First-principles data

CsPbBr3 in I4/mcm by DFT-PBEsol -> relative energy E$_{rel}$ (reference: Pnma structure) 7.85 meV atom⁻¹
cubic PdPtFe$_4$ in F-43m, cubic, -1% strain applied along the [001] axis by MACE-MPA-0 (machine-learned potential) -> mean atomic volume 13.1 A^3/atom
rhombohedral Ni$_4$Ca$_4$Si$_3$Ge in R3, rhombohedral, +3% (0001) biaxial strain by HISS -> calculated band gap E$_g$ 0.00 eV
beta-MoSi2 in P6222, -1.5% uniaxial strain along [0001] by SOGGA11 -> mean atomic volume 13.5 A^3/atom; vs experiment: unstrained MoSi2 (I4/mmm): volume 13.42 Å³/atom (diffraction)